Simulation summary

According to AM05, hexagonal-diamond germanium (P6_3/mmc) (+2.4% equibiaxial strain in (11-20), other strain components zero) (remark: without LO-TO splitting) has an ω_max(Γ) of 275 cm-1. Measurements on unstrained Ge (4-layer polytype, P63/mmc) find a highest zone-centre phonon of 299 cm⁻¹ (powder, Raman).
According to MACE-MPA-0 (machine-learned potential), Ba4N2HCl (R-3m) (remark: without LO-TO splitting) has an ω_max(Γ) of 596 cm-1.
At the PET-OMat-S (machine-learned potential) level, TaWNb2C4 (Pmm2) (remark: without LO-TO splitting) shows an ω_max(Γ) of 695 cm-1.
At the PBEsol level, CsAuCl6 (R-3) (remark: without LO-TO splitting) shows an ω_max(Γ) of 328 cm-1.
At the optB88-vdW level, CuAg2Pd (I4/mmm) (remark: without LO-TO splitting) shows an ω_max(Γ) of 188 cm-1.
At the PET-OMat-S (machine-learned potential) level, AuAlSe2 (R-3m) (remark: without LO-TO splitting) shows an ω_max(Γ) of 354 cm-1.
At the PBEsol level, InSbS2 (P4/mmm) (remark: without LO-TO splitting) shows an ω_max(Γ) of 210 cm-1.
According to PET-OMat-S (machine-learned potential), NbB2 (P63/mmc) (remark: without LO-TO splitting) has an ω_max(Γ) of 848 cm-1.
According to PBEsol, Ir5Ni (P4/mmm) ((110) in-plane biaxial strain of +2%) (remark: without LO-TO splitting) has an ω_max(Γ) of 230 cm-1.
At the rVV10 level, YSeI (Pmmn) (remark: without LO-TO splitting) shows an ω_max(Γ) of 193 cm-1.
According to PET-MAD-S 1.6+D3(BJ) (machine-learned potential), In2Ga2S3Se (P3m1) (under 3 GPa) (remark: without LO-TO splitting) has an ω_max(Γ) of 346 cm-1.
According to PBEsol, Ir4Ni (R-3m) (remark: without LO-TO splitting) has an ω_max(Γ) of 265 cm-1.
At the MACE-MPA-0 (machine-learned potential) level, BaCaGe2O6 (Fm-3m) (remark: without LO-TO splitting) shows an ω_max(Γ) of 685 cm-1.
According to r2SCAN, Ta8Au (I4/mmm) (remark: without LO-TO splitting) has an ω_max(Γ) of 182 cm-1.
According to LDA, BaSn2N2 (R-3m) (remark: without LO-TO splitting) has an ω_max(Γ) of 429 cm-1.
At the PBEsol level, AlB2-type titanium diboride (P6/mmm) ((10-10) in-plane biaxial strain of +1.2%) (remark: without LO-TO splitting) shows an ω_max(Γ) of 901 cm-1.